How well do first-principles methods describe Y2CH2 (P-3m1)?

Volume
- calculated, PBE: 13.97 Å³/atom
- calculated, PBEsol: 13.47 Å³/atom
- calculated, PET-OMAD-S (machine-learned potential): 13.54 Å³/atom
- calculated, optB86b-vdW: 13.77 Å³/atom
- calculated, HSE06+D3: 13.39 Å³/atom
- calculated, r2SCAN: 13.97 Å³/atom
- calculated, r2SCAN+rVV10: 13.87 Å³/atom
- expt.: 13.88 Å³/atom (diffraction)

Lattice constant c
- calculated, PBEsol: 5.926 Å
- calculated, r2SCAN: 6.001 Å
- expt.: 5.997 Å (diffraction)

Lattice constant a
- calculated, PBEsol: 3.622 Å
- calculated, r2SCAN: 3.665 Å
- expt.: 3.656 Å (diffraction)